Simulation summary

HSE gives neutral interstitial O ($\mathrm{O_{i}}$) in AlN$_{2}$OTa (space group Cc) (supercell of 40 atoms) a theoretical largest energy gap near the Fermi level of 4.103 eV and a theoretical HOMO-LUMO gap of 4.103 eV.
HSE06@PBE predicts that Ga4SnSiO10 (space group Amm2) has a theoretical largest energy gap near the Fermi level of 4.005 eV and a theoretical HOMO-LUMO gap of 4.005 eV.
HSE06@PBE predicts that a neutral missing Se atom (VSe) (6-fold site) in BaSe$_{3}$ (barium selenide) (space group P-42$_{1}$m) (supercell of 32 atoms) has a theoretical largest energy gap near the Fermi level of 1.583 eV and a theoretical HOMO-LUMO gap of 1.583 eV. When undoped BaSe3 (P-421m) is measured, the band gap is 1.6 eV (powder, optical absorption edge).
PBEsol+D3 gives PbSb2O6-type O$_{6}$Sb$_{2}$Sr a theoretical largest energy gap near the Fermi level of 2.552 eV and a theoretical HOMO-LUMO gap of 2.552 eV. As measured, it has a band gap of 5.0 eV (powder, optical).
HSE gives Al at the Si position (AlSi) (site 1 of 2) in Ge$_{3}$N$_{8}$Si$_{2}$Sn (space group Pm) (1 out of 4) a theoretical largest energy gap near the Fermi level of 2.600 eV, a theoretical HOMO-LUMO gap of 0.000 eV, a total magnetization of the cell of 1 μ_B and a highest spin moment of any atom of 0.292 μ_B.
HSE predicts that a neutral O vacancy in Na3VO4 (space group I-42m) (under +2.4% of biaxial strain in the (001) plane, 32-atom cell) has a theoretical largest energy gap near the Fermi level of 2.761 eV and a theoretical HOMO-LUMO gap of 2.726 eV.
optB88-vdW gives alpha-quartz SiO2 (space group P3121) a theoretical largest energy gap near the Fermi level of 5.788 eV and a theoretical HOMO-LUMO gap of 5.788 eV. In the lab, it shows a band gap of 9.3 eV (quartz, single crystal, 298 K, indirect).
optB88-vdW predicts that MoSSe (space group P-6m2) has a theoretical largest energy gap near the Fermi level of 0.589 eV and a theoretical HOMO-LUMO gap of 0.589 eV. In experiments on MoSSe (P3m1), the optical gap is 1.68 eV (film, 1 layer, photoluminescence).
HSE06@PBE predicts that Na$_{2}$AgBi$_{3}$S$_{6}$ (sodium silver bismuth sulfide) (space group P-1) has a theoretical largest energy gap near the Fermi level of 1.581 eV and a theoretical HOMO-LUMO gap of 1.581 eV.
r²SCAN predicts that Se at the S position (SeS) (site 5 of 6) in HgZn$_{2}$S$_{3}$ (mercury zinc sulfide) (space group P3m1) (1 out of 18) has a theoretical largest energy gap near the Fermi level of 0.579 eV and a theoretical HOMO-LUMO gap of 0.579 eV.
GGA-PBEsol predicts that neutral interstitial Rb ($\mathrm{Rb_{i}}$) in LuORbS (space group R3m) (supercell of 28 atoms) has a theoretical largest energy gap near the Fermi level of 1.911 eV and a theoretical HOMO-LUMO gap of 0.000 eV.
GGA-PBEsol gives Y$_{3}$InN$_{4}$ (yttrium indium nitride) (space group Cmmm) a theoretical largest energy gap near the Fermi level of 0.780 eV and a theoretical HOMO-LUMO gap of 0.780 eV.
GGA-PBEsol gives a neutral missing Sb atom (VSb) in AlAsInSb (space group P3m1) (supercell of 36 atoms) a theoretical largest energy gap near the Fermi level of 0.440 eV and a theoretical HOMO-LUMO gap of 0.000 eV.
PBE+D3 predicts that tetragonal GeO$_{2}$ has a theoretical largest energy gap near the Fermi level of 1.056 eV and a theoretical HOMO-LUMO gap of 1.056 eV. When it is measured, the band gap is 4.68 eV (rutile, 10 K, optical absorption).
HSEsol predicts that luzonite-type As$_{4}$Ga$_{3}$In has a theoretical largest energy gap near the Fermi level of 0.829 eV and a theoretical HOMO-LUMO gap of 0.829 eV. Experimentally, In0.25Ga0.75As (alloy, F-43m) has a band gap of 1.18 eV (film, strained on GaAs, optical measurement).
r²SCAN gives a neutral missing Sc atom (VSc) in zinc-blende NSc (space group F-43m) (supercell of 32 atoms) a theoretical largest energy gap near the Fermi level of 1.531 eV and a theoretical HOMO-LUMO gap of 0.590 eV. Measurements on undoped NSc (rock salt, Fm-3m) find a band gap of 1.2 eV (ARPES).
HSE06@PBE predicts that BMgNaO$_{3}$ (space group C2/c) has a theoretical largest energy gap near the Fermi level of 5.360 eV and a theoretical HOMO-LUMO gap of 5.360 eV.
HSE06@PBE gives Ta at the Nb position (TaNb) in rhombohedral KNbO$_{3}$ (space group R3m) (1 out of 7) a theoretical largest energy gap near the Fermi level of 4.105 eV and a theoretical HOMO-LUMO gap of 4.105 eV.
HSE gives rock-salt ClLi (space group Fm-3m) a theoretical largest energy gap near the Fermi level of 7.942 eV and a theoretical HOMO-LUMO gap of 7.942 eV. When it is measured, the band gap is 9.4 eV (NaCl structure).
rev-vdW-DF2 predicts that AlB$_{2}$N$_{3}$ (space group Cm) has a theoretical largest energy gap near the Fermi level of 3.083 eV and a theoretical HOMO-LUMO gap of 3.083 eV.
r²SCAN0 gives Hf substituting for Y (site 2 of 2) in Y2TaNbO8 (space group C2) (1 in 4) a theoretical largest energy gap near the Fermi level of 4.323 eV, a theoretical HOMO-LUMO gap of 0.000 eV, a total magnetization of the cell of 1 μ_B and a highest spin moment of any atom of 0.382 μ_B.
GGA-PBEsol gives neutral F in an interstitial position ($\mathrm{F_{i}}$) in Ba$_{2}$CaWO$_{6}$ (barium calcium tungsten oxide) (space group I4/m) (supercell of 30 atoms) a theoretical largest energy gap near the Fermi level of 1.384 eV and a theoretical HOMO-LUMO gap of 1.088 eV. Experimentally, undoped Ba2CaWO6 (I4/m) has a band gap of 3.6 eV (powder, diffuse reflectance).
HSE06@PBE predicts that chalcopyrite AgAlSe$_{2}$ (space group I-42d) has a theoretical largest energy gap near the Fermi level of 2.196 eV and a theoretical HOMO-LUMO gap of 2.196 eV. Experimentally, AgAlSe2 (I-42d) has a band gap of 2.55 eV.
HSEsol predicts that a substitutional Sb impurity (SbAs) in a sheet of As (1 out of 32) (remark: doubtful: the cells may differ in a second way, such as a distortion that only some of them made, so their differences needn't come from the stated change) has a theoretical largest energy gap near the Fermi level of 0.541 eV and a theoretical HOMO-LUMO gap of 0.541 eV.